Calculated properties

When alpha-TiNBr in Pmmn is calculated with HSE06 hybrid DFT, the theoretical E_g is 1.6 eV.

When trigonal CdCl2 in P-3m1, no. 164 is calculated with HSE06+D3, the theoretical E_g is 5.0 eV. In experiments on CdCl2 (R-3m), the band gap is 6.4 eV (single crystal, near-normal-incidence reflectance).